Crystal	Space group	System	experiment	Method	Remark	Result
Y6SbP2S3	P-1	C substituting for S (site 2 of 2), 1 in 9	-	DFT (r2SCAN)	-	density of states within about 0.4 eV of the Fermi level 0.270 states/eV per atom
In2GaPSb2	P3m1	(11-20) surface, 4.4 Å film	-	WC	doubtful: it includes the strain energy of another functional's geometry	surface energy 0.43 J/m²
MoSSe	R3m	two-dimensional crystal, 4-layer-thick film	-	HSE06+D3	doubtful	mean electron mass 0.64 electron masses
K2LiAs	Cmcm	neutral As-on-Li antisite (As(Li)), 32 atoms per supercell, pure elements as reference	-	r2SCAN+D4	-	defect formation energy 0.61 eV
GdNi4As2(100) surface	P4_2/mnm	14.4 Å thick film	-	DFT-PBEsol	-	net moment 1.03 μB per atom
CuInSn	R-3m	(11-20) surface, 8.9 Å film	-	vdW-DF-cx	-	work function 4.12 eV
LaPdGaN	P4/nmm	neutral vacant Pd site (Va(Pd)), calculated in a cell of 32 atoms	-	hybrid DFT (HSE06)	-	density of states within about 0.4 eV of the Fermi level 0.285 states/eV per atom
SrRh2SiGe	Cmme	substitutional As on the Si site (As(Si)), on 1 of 6 sublattice sites	-	HSE12s	-	density of states within about 0.4 eV of the Fermi level 0.400 states/eV per atom
Co2Ge	P4/nmm	-	-	BEEF-vdW	-	density of states within about 0.4 eV of the Fermi level 1.099 states/eV per atom; spin polarisation near the Fermi level -62.66 %; largest spin moment on one atom 0.992 μB
MoIr5Al4	P4/mmm	(101) surface, 5.7 Å film	-	hybrid DFT (HSE06)	-	density of states within about 0.2 eV of the Fermi level 0.375 states/eV per atom
InTe	I4/mcm	-	InTe (Fm-3m): volume 29.22 Å³/atom (diffraction)	MACE-MPA-0 (machine-learned potential)	-	volume 33.9 Å³ per atom
NaCl-type MnN	-	-	-	DFT (r2SCAN)	not the ground state	lattice constant a 4.196 Å
Pt2CuIn4	R-3m	-	-	hybrid DFT (HSE06)	-	density of states within about 0.2 eV of the Fermi level 0.376 states/eV per atom
MgCd6ZnS8	P-42m	-	-	hybrid DFT (HSE06)	-	computed widest gap near the Fermi level 2.513 eV; computed gap between filled and empty levels 2.513 eV
Ti2TaC2N	P-3m1	-	-	DFT (r2SCAN)	-	density of states within about 0.4 eV of the Fermi level 0.340 states/eV per atom
In3AsSSe2(100) surface	Pmn2_1	8.2 Å thick film	-	HISS	-	computed band gap 2.29 eV